Computed values

At the vdW-DF2 level, a two-dimensional crystal of In2Ga2Se3Te shows a calculated largest eigenvalue gap in the neighborhood of the Fermi level of 1.290 eV and a calculated ε(lowest unoccupied) − ε(highest occupied) of 1.290 eV. At the PBEsol level, substitutional Ge on the In site (Ge_In) in Cu2InAlTe4 (I-4) (1-in-5 replacement) (remark: doubtful) shows a calculated largest eigenvalue gap in the neighborhood of the Fermi level of 0.444 eV. According to N12-SX, substitutional Hg on the Al site (Hg_Al) (site 2 of 2) in Ga3Al4N7 (C2/m) (1-in-16 replacement) has a calculated largest eigenvalue gap in the neighborhood of the Fermi level of 1.885 eV, a calculated ε(lowest unoccupied) − ε(highest occupied) of 0.878 eV, a total magnetic moment per cell of 1 Bohr magnetons and a highest spin moment of any atom of 0.185 Bohr magnetons. At the DD-r2SCANH level, substitutional Ti on the Ca site (Ti_Ca) in CaGa4O7 (C2/c) (1-in-4 replacement) shows a calculated largest eigenvalue gap in the neighborhood of the Fermi level of 4.403 eV, a calculated ε(lowest unoccupied) − ε(highest occupied) of 1.635 eV, a total magnetic moment per cell of 2 Bohr magnetons and a highest spin moment of any atom of 1.531 Bohr magnetons. At the PBEsol level, the neutral Cl vacancy (V_Cl) (next to 2 Gd) in Gd2SCl4 (C2/c) (28 atoms per supercell) shows a calculated largest eigenvalue gap in the neighborhood of the Fermi level of 2.232 eV and a calculated ε(lowest unoccupied) − ε(highest occupied) of 0.000 eV. At the HSE06 level, Pb substituting for Ga in Zn2GaNO2 (Cmc21) (1 in 6) (remark: doubtful: the moment doesn't fit the electron count, so bands are partly filled on this k-mesh) shows a calculated largest eigenvalue gap in the neighborhood of the Fermi level of 1.186 eV, a calculated ε(lowest unoccupied) − ε(highest occupied) of 0.000 eV, a total magnetic moment per cell of 0.750 Bohr magnetons and a highest spin moment of any atom of 0.149 Bohr magnetons. At the r2SCAN level, BaSe3 (Pc) (remark: doubtful: it relaxed to a cell whose proportions differ from the given one's by over 8%) shows a calculated largest eigenvalue gap in the neighborhood of the Fermi level of 0.986 eV and a calculated ε(lowest unoccupied) − ε(highest occupied) of 0.986 eV. When BaSe3 (P-421m) is measured, the band gap is 1.6 eV (powder, optical absorption edge). According to DD-r2SCANH, substitutional S on the N site (S_N) in HgCoC4N4Se4 (P1) (1-in-8 replacement) has a calculated largest eigenvalue gap in the neighborhood of the Fermi level of 2.120 eV, a calculated ε(lowest unoccupied) − ε(highest occupied) of 2.120 eV, a total magnetic moment per cell of 5 Bohr magnetons and a highest spin moment of any atom of 2.581 Bohr magnetons. At the RS-DDH level, Zn substituting for Ga in K2LiGaF6 (Fm-3m) (1 in 4) (remark: doubtful: the run may have ended in a false, metastable or unconverged electronic or spin state) shows a calculated largest eigenvalue gap in the neighborhood of the Fermi level of 9.058 eV and a calculated ε(lowest unoccupied) − ε(highest occupied) of 0.000 eV. According to PBEsol, substitutional Se on the Sb site (Se_Sb) (site 1 of 2) in hexagonal GeSb4Te7 (1-in-16 replacement) has a calculated largest eigenvalue gap in the neighborhood of the Fermi level of 0.280 eV and a calculated ε(lowest unoccupied) − ε(highest occupied) of 0.000 eV. Experiment gives GeSb4Te7 (amorphous) an optical gap of 0.5 eV (film, optical transmission). At the HSE06 level, substitutional Bi on the In site (Bi_In) in In2S3 (R-3c) (1-in-16 replacement) shows a calculated largest eigenvalue gap in the neighborhood of the Fermi level of 1.324 eV and a calculated ε(lowest unoccupied) − ε(highest occupied) of 1.324 eV. When undoped In2S3 (beta, tetragonal, I41/amd) is measured, the band gap is 2.0 eV (single crystal, optical absorption). According to HSEsol, a neutral O interstitial defect (O_i) in Ac2PH2Br (P-3m1) (24 atoms per supercell) has a calculated largest eigenvalue gap in the neighborhood of the Fermi level of 2.111 eV and a calculated ε(lowest unoccupied) − ε(highest occupied) of 2.111 eV. At the HSE06 level, hexagonal InGaO3 (P63/mmc) shows a calculated largest eigenvalue gap in the neighborhood of the Fermi level of 3.312 eV and a calculated ε(lowest unoccupied) − ε(highest occupied) of 3.312 eV. Measurements on InGaO3 (β-Ga2O3 type, C2/m) find a band gap of 3.3 eV (approximate). According to HISS, neutral Sn on the Se site (Sn_Se) (next to 1 Sn and 2 Te) in a sheet of Sn2TeSe6 (27 atoms per supercell) has a calculated largest eigenvalue gap in the neighborhood of the Fermi level of 1.519 eV and a calculated ε(lowest unoccupied) − ε(highest occupied) of 1.519 eV. According to HSE06, Mg3GeSi4N8 (C2) has a calculated largest eigenvalue gap in the neighborhood of the Fermi level of 1.431 eV and a calculated ε(lowest unoccupied) − ε(highest occupied) of 0.686 eV. At the HSE06 level, BaScCuTe3 (Cmcm) shows a calculated largest eigenvalue gap in the neighborhood of the Fermi level of 0.888 eV and a calculated ε(lowest unoccupied) − ε(highest occupied) of 0.888 eV.